Crystal  Symmetry  System  Theory  Result  measured
PtHfS₃Te  P3m1  +3% uniaxial strain parallel to [0001]  MN15-L  computed direct band gap 1.222 eV  -
orthorhombic perovskite ZrSrO₃  Pnma  +2.4% uniaxial strain parallel to [100]  PET-OMAD-S (machine-learned potential)  atomic volume 13.8 Å^3/atom  unstrained ZrSrO3 (Pnma): volume 13.79 Å³/atom (diffraction)